Computed values

Formula  Space group  System  Method  Remark  ΔE_f [eV atom⁻¹]  expt.
Mg5Cd5Y2  Pmmm  1 + 1 superlattice  vdW-DF2  doubtful: it includes the strain energy of another functional's geometry  -0.13  -
monoclinic V5Nb5Ta2  P2/c, #13  2/2 superlattice  GGA-PBEsol  -  0.04  -
tetragonal cobalt disilicide  I4/mcm, #140  -  RPA@r²SCAN  -  -0.19  CoSi2 (Fm-3m): formation enthalpy = -98.7 kJ/mol (powder, 298 K, Knudsen effusion mass spectrometry)
SrCaVO3  P2/c  2 + 2 superlattice  GGA-PBEsol  not the ground state  -2.42  -
orthorhombic PtIrNb2Si2  Pmc2_1, #26  1/1 superlattice  HSE06 hybrid DFT  -  -1.00  -
monoclinic Zn3Cd3SeSTe4  Pm, #6  1/1 superlattice  GGA-PBEsol  -  -0.43  -
orthorhombic ZnIrMg  Amm2, #38  -  PET-OMat-S (machine-learned potential)  -  -0.32  -
tetragonal Al2CuLiS4  I-4, #82  -  r²SCAN+D4  doubtful: it includes the strain energy of another functional's geometry  -1.27  -